Compound; Symmetry; measured; Theory; Result
Hg4Cd6S9; #5; -; r2SCAN; mean atomic volume 25.9 A^3/atom
NiVF8; #2; -; r²SCAN+U; formation energy per atom -2.40 eV atom⁻¹
K3AlBi2; #72; -; r²SCAN+rVV10; mean atomic volume 39.1 A^3/atom
K2CoGeO4; I-4; -; r²SCAN+U; "largest atom-resolved magnetic moment 2.50 Bohr magnetons; net magnetization 0.29 T; energy of the lowest non-ferromagnetic order relative to the ferromagnetic state 0.0 meV per magnetic atom"
SrCuScSe3; #63; -; vdW-DF3-opt2; net magnetic moment μ 0.00 μB per atom
Pb2MnF6; #139; -; r²SCAN+U; mean atomic volume 14.4 A^3/atom
RbBaNiO3; Cmce; -; r²SCAN+U; formation energy per atom -1.81 eV atom⁻¹
CaNi2Al5; #71; -; r2SCAN; "calculated density 3.65 g/cm^3; energy relative to competing phases 25 meV/atom; crystal binding energy relative to isolated atoms 4.18 eV atom⁻¹; density of states at the Fermi level 0.33 per eV per atom"
LiTl2FeCl6; #127; -; r²SCAN+U+rVV10; net magnetic moment μ 0.00 μB per atom
NaAlS2; #15; -; r²SCAN+rVV10; mean atomic volume 21.1 A^3/atom
cubic Laves phase YCo2; Fd-3m; volume 15.65 Å³/atom (diffraction); r2SCAN; mean atomic volume 15.4 A^3/atom
ScNi4Cd; #216; -; r2SCAN; "calculated density 8.23 g/cm^3; energy relative to competing phases -60 meV/atom; crystal binding energy relative to isolated atoms 4.30 eV atom⁻¹; density of states at the Fermi level 0.62 per eV per atom"